Computed values

r2SCAN+rVV10 predicts that CsBrF4 in Immm has a formation energy of -1.80 eV/atom.
HSE06 hybrid DFT gives zircon-type YVO4 a computed least direct gap of 4.49 eV. When it is measured, the band gap is 3.8 eV (zircon, single crystal, optical absorption and reflectance).
r2SCAN meta-GGA predicts that Re3B in Cmcm has a volume of 12.3 Å³/atom. In the lab, Re3B (Cmcm) shows a volume of 12.21 Å³/atom (diffraction).
r2SCAN+rVV10 gives TaNbTe6 in Pm a magnetic moment of 0.00 μB/atom.
HSE06 hybrid DFT predicts that Ca2OsH6 in Fm-3m has a computed band gap of 4.00 eV.
HSE06 hybrid DFT gives sulvanite-type Cu3TaSe4 a computed band gap of 2.53 eV. Experimentally, it has a band gap of 2.43 eV (powder, optical absorption).
HSE06 hybrid DFT gives double perovskite Sr2MgTeO6 in I4/m a computed band gap of 4.58 eV.
r2SCAN meta-GGA gives LaRhP in I41md a volume of 20.6 Å³/atom.
r2SCAN meta-GGA predicts that RbNaTiO3 in C2/c has a density of 3.80 g/cm³, an energy above competing phases of -23 meV/atom and a cohesive energy of 5.17 eV/atom.
r2SCAN, of the electrons alone, at long wavelengths predicts that Hg(SCN)2 in C2/m has a birefringence of 0.647 and a refractive index of 1.969.
r2SCAN meta-GGA predicts that Zr5Pb3S in P6_3/mcm has a product of λ and the phonons' mean square energy in r2SCAN of 105 meV² and a logarithmic mean energy of the phonons that couple in r2SCAN of 14.7 meV.
r2SCAN meta-GGA gives Ca4NiAu in Pmc2_1 a volume of 30.4 Å³/atom.
r2SCAN meta-GGA gives HfZnGaAl in Pmmm a density of 8.73 g/cm³, an energy above competing phases of 2 meV/atom, a cohesive energy of 3.99 eV/atom and a states at Fermi level of 0.22 per eV per atom.
r2SCAN+rVV10 gives LuSe3 in Cmcm a magnetic moment of 0.00 μB/atom.
r2SCAN meta-GGA predicts that V6ReGa in Pm-3 has a density of 8.62 g/cm³, a cohesive energy of 5.05 eV/atom and a states at Fermi level of 0.70 per eV per atom.
r2SCAN meta-GGA gives Cu4Cd3WS8 in I-4m2 a formation energy of -0.52 eV/atom.
r2SCAN meta-GGA predicts that ScAlSe3 in C2/m has an electronic permittivity of 6.96, a lowest optical vibration of 47 cm⁻¹, a highest vibration at Γ, with the longitudinal shift of 422 cm⁻¹, a total width of the hyperbolic ranges of 205 cm⁻¹ and a lowest polar vibration of 47 cm⁻¹.
r2SCAN meta-GGA gives LuNiCd4 in Cmcm a formation energy of -0.17 eV/atom.
r2SCAN meta-GGA predicts that NaMnSb in P4/nmm has a density-of-states mass of the electrons of 2.29 mₑ, an electron mass in the lightest direction of 1.15 mₑ, an electron mass in the heaviest direction of 1.20 mₑ, an electrons' distance to the next band at their edge of 0.00 eV, a density-of-states mass of the holes of 2.35 mₑ and a hole mass in the lightest direction of 0.44 mₑ.
r2SCAN+rVV10 gives CdZnTe2 in R3m a magnetic moment of 0.00 μB/atom.
r2SCAN meta-GGA predicts that ZrNiBe4 in P-6m2 has a phonon-limited resistivity at 300 K along the best direction in r2SCAN of 13.13 μΩ cm, a ratio of the highest to the lowest resistivity by direction in r2SCAN of 2.7, a phonon-limited resistivity at 77 K by Ziman's formula in r2SCAN of 2.35 μΩ cm, a rise of the phonon-limited resistivity with temperature at 300 K in r2SCAN of 0.427 % per K, a Drude lifetime of the electrons at 300 K in r2SCAN of 11.2 fs and a plasma energy in r2SCAN of 4.39 eV.
r2SCAN, for the best-conducting or the mean polarisation gives Pd2Sb in I4/mmm an energy of the lowest plasmon for the best-conducting or the mean polarisation of 13.91 eV.
r2SCAN+rVV10 predicts that CsAg2PS4 in Ama2 has a formation energy of -0.58 eV/atom.
r2SCAN meta-GGA predicts that RhGaAs in F-43m has a formation energy of -0.40 eV/atom.
r2SCAN meta-GGA predicts that Cs2Sn2Ge2O7 in P-3m1 has a formation energy of -1.81 eV/atom.
r2SCAN meta-GGA predicts that SrAu2O2 in I4_1/amd has a formation energy of -1.23 eV/atom.
r2SCAN meta-GGA gives Pt4Al5Si3 in I-42m a magnetic moment of 0.00 μB/atom.
HSE06 hybrid DFT gives YAgSe2 in R-3m a computed least direct gap of 3.03 eV and a density of 6.07 g/cm³. Experiment gives YAgSe2 (orthorhombic, AgErSe2 type, P212121) a density of 5.79 g/cm³ (X-ray density).
r2SCAN meta-GGA predicts that Zr2Cu in I4/mmm has a phonon-limited resistivity at 300 K along the best direction in r2SCAN of 31.67 μΩ cm, a ratio of the highest to the lowest resistivity by direction in r2SCAN of 1.31, a phonon-limited resistivity at 77 K by Ziman's formula in r2SCAN of 6.83 μΩ cm, a rise of the phonon-limited resistivity with temperature at 300 K in r2SCAN of 0.35 % per K, a Drude lifetime of the electrons at 300 K in r2SCAN of 9.7 fs and a plasma energy in r2SCAN of 3.83 eV.
DFT (PBEsol) predicts that NaLiPd2 in P-6m2 has a phonon-limited resistivity at 300 K along the best direction of 3.39 μΩ cm, a ratio of the highest to the lowest resistivity by direction of 2.18, a phonon-limited resistivity at 77 K by Ziman's formula of 0.70 μΩ cm, a rise of the phonon-limited resistivity with temperature at 300 K of 0.36 % per K, a Drude lifetime of the electrons at 300 K of 32.2 fs and a plasma energy in PBEsol of 6.07 eV.
r2SCAN meta-GGA gives LiSrAlSb2 in I-4m2 an electronic permittivity of 11.73.
r2SCAN meta-GGA predicts that Ca2RhH6 in Fm-3m has a phonon-limited resistivity at 300 K along the best direction in r2SCAN of 16.23 μΩ cm, a ratio of the highest to the lowest resistivity by direction in r2SCAN of 1, a phonon-limited resistivity at 77 K by Ziman's formula in r2SCAN of 1.39 μΩ cm, a rise of the phonon-limited resistivity with temperature at 300 K of 0.56 % per K, a Drude lifetime of the electrons at 300 K in r2SCAN of 34.1 fs and a plasma energy in r2SCAN of 2.97 eV.